First-principles data

P<sub>4</sub>S<sub>9</sub> (space group P2<sub>1</sub>/c), uniaxial strain ε = +1% along [100] / HSE06+D3(BJ) / volume: 23.8 Å³ per atom; vs expt.: unstrained P4S9 (P21/c): volume = 25.03 Å³/atom (diffraction)